First-principles data

## rhombohedral NaLi2Rh3S6 (R-3, #148), +1.6% [0001] uniaxial strain
vdW-DF-cx results
harmonic mean of the directional hole effective masses: 1.333 m0

## Ba2Bi2O7 (C2/m), -1.2% biaxial strain in the (010) plane
DFT-r2SCAN results
mean atomic volume: 21.5 Å^3/atom

## orthorhombic MnFe3PtNi (Pmm2, #25)
PET-OMat-S (machine-learned potential) results
lowest zone-center optical phonon frequency (negative if imaginary): 96.81 cm^-1

## orthorhombic CsInCuSe2 (Cmme, #67)
DFT-r2SCAN results
average DOS within approximately ±0.2 eV of the Fermi level: 0.601 states/eV per atom

## orthorhombic CoAl2TeO8 (Cmmm, #65)
DFT-HSE06 results
lattice parameter a: 6.107 Å
unit-cell parameter b: 6.358 Å
cell parameter along the c axis: 5.774 Å
calculated density: 5.458 g/cm³
mean nearest-neighbor separation: 1.867 Å

## Ga3Al2P4Sb (R3m)
DFT-PBEsol results
elastic modulus C44: 37.13 GPa
ν (Hill average): 0.271
Vickers hardness (empirical model): 6.051 GPa
polycrystalline P-wave velocity: 5.732 km/s
shear sound speed (polycrystalline): 3.215 km/s
θ_D from elastic constants: 381.4 K

## orthorhombic MnFePt2Ni4 (Pmm2, #25)
DFT-r2SCAN results
average DOS within approximately ±0.2 eV of the Fermi level: 0.479 states/eV per atom
near-E_F spin polarization: -40.06 %
maximum site-projected spin moment: 3.719 Bohr magnetons

## orthorhombic Ge4SeTe3 (Pmc2_1, #26)
rev-vdW-DF2 results
harmonic mean of the directional hole effective masses: 0.112 m0

## triclinic C14H14Br2N2OZn (P-1, #2)
DFT (LDA) results
remark: doubtful: it includes the strain energy of another functional's geometry
heat of formation: -0.19 eV/atom

## monoclinic C7H5IO2 (P2_1, #4), at 4.5 gigapascals
r²SCAN+D3(BJ) results
mean atomic volume: 9.7 Å^3/atom
expt.: C7H5IO2 (P21) at ambient pressure: volume 11.98 Å³/atom (153 K, diffraction)

## fcc argon (Fm-3m, #225)
DFT (LDA) results
effective mass of electrons: 0.56 m0
expt.: electron mass 0.45 m_e (solid, from Wannier series of methyl iodide impurity, impurity absorption spectra)

## rhombohedral aluminum carbide (R-3m, #166)
DD-RSH-CAM results
theoretical smallest direct gap: 3.050 eV

## BaS (Pm-3m), at 1.5 GPa
DFT-HSE06 results
mean atomic volume: 27.1 Å^3/atom
expt.: BaS (Fm-3m) at ambient pressure: volume 32.58 Å³/atom (diffraction)

## monoclinic TiV3SSe7 (Pm, #6)
HSE12s results
maximum site-projected spin moment: 1.337 Bohr magnetons

## C3H5N9 (P-1)
HSEsol results
effective mass of electrons: 2.05 m0

## tetragonal Zr5Ru4In (P4/mmm, #123), +2.4% [100] uniaxial strain
DFT-r2SCAN results
mean atomic volume: 18.5 Å^3/atom